Computed values

With PBEsol, we obtain for AlAu (space group Pnma) a near-Fermi-level density of states (DOS, window half-width ≈ 0.2 eV) of 0.240 states/eV per atom and a melting point of 869.0 K. Calculations on Nb₃CO₂ (space group P-3m1) (with the lattice vectors of Nb₃CN₂) with PBE yield a near-Fermi-level density of states (DOS, window half-width ≈ 0.2 eV) of 0.398 states/eV per atom. With r2SCAN, we obtain for In4AlAsSb4 (space group P4mm) a near-Fermi-level density of states (DOS, window half-width ≈ 0.2 eV) of 0.421 states/eV per atom. With LAK, we obtain for ordered Hf₀.₅Zr₀.₅N (space group P4/mmm) a near-Fermi-level density of states (DOS, window half-width ≈ 0.2 eV) of 0.299 states/eV per atom and an average Fermi velocity of 10.38 10⁵ m/s. Calculations on Ta₂SrCaO₆ (space group P4/mmm) with r2SCAN yield a near-Fermi-level density of states (DOS, window half-width ≈ 0.2 eV) of 0.236 states/eV per atom. Calculations on Si₂CGe (space group P3m1) with PBEsol yield a near-Fermi-level density of states (DOS, window half-width ≈ 0.2 eV) of 0.162 states/eV per atom and an average Fermi velocity of 4.723 10⁵ m/s. Calculations on VBaSb₂ (space group I4/mmm) with LDA yield a near-Fermi-level density of states (DOS, window half-width ≈ 0.2 eV) of 0.805 states/eV per atom and a largest on-site spin moment of 0.887 μ_B. Calculations on L10 platinum manganese with PBEsol (remark: not the ground state) yield a near-Fermi-level density of states (DOS, window half-width ≈ 0.2 eV) of 0.577 states/eV per atom, an average Fermi velocity of 4.972 10⁵ m/s, a spin polarization near the Fermi level of -11.43 %, a Voigt–Reuss–Hill shear modulus of 75.50 GPa, a VRH Young's modulus of 198.2 GPa and an elastic stiffness coefficient c11 of 266.5 GPa. With PBEsol, we obtain for MoHfCN (space group P3m1) a near-Fermi-level density of states (DOS, window half-width ≈ 0.2 eV) of 0.355 states/eV per atom and an average Fermi velocity of 3.980 10⁵ m/s. Calculations on WNbTa₂C₃ (space group R3m) (P = 10 GPa) with LAK yield a near-Fermi-level density of states (DOS, window half-width ≈ 0.2 eV) of 0.207 states/eV per atom. Calculations on Nb (niobium) with PBEsol yield a near-Fermi-level density of states (DOS, window half-width ≈ 0.2 eV) of 1.468 states/eV per atom, an average Fermi velocity of 5.767 10⁵ m/s, a Voigt–Reuss–Hill shear modulus of 30.59 GPa, a VRH Young's modulus of 86.93 GPa, an elastic stiffness coefficient c11 of 264.6 GPa and an elastic stiffness coefficient c12 of 142.5 GPa. When it is measured, the shear modulus is 37.7 GPa, the Young's modulus is 104.9 GPa (bcc), the C11 is 246 GPa (single crystal, 298 K, adiabatic) and the C12 is 133.19 GPa (bcc, single crystal). With PBEsol, we obtain for Rh (space group Fm-3m) a near-Fermi-level density of states (DOS, window half-width ≈ 0.2 eV) of 1.313 states/eV per atom, an average Fermi velocity of 6.101 10⁵ m/s, a VRH Young's modulus of 432.3 GPa, an elastic stiffness coefficient c11 of 464.4 GPa, an elastic stiffness coefficient c12 of 205.2 GPa and an elastic stiffness coefficient c44 of 208.9 GPa. Experiment gives it a Young's modulus of 379 GPa (293 K, low reliability), a C11 of 413 GPa (single crystal), a C12 of 194 GPa (fcc, 300 K) and a C44 of 184.1 GPa (single crystal, 300 K).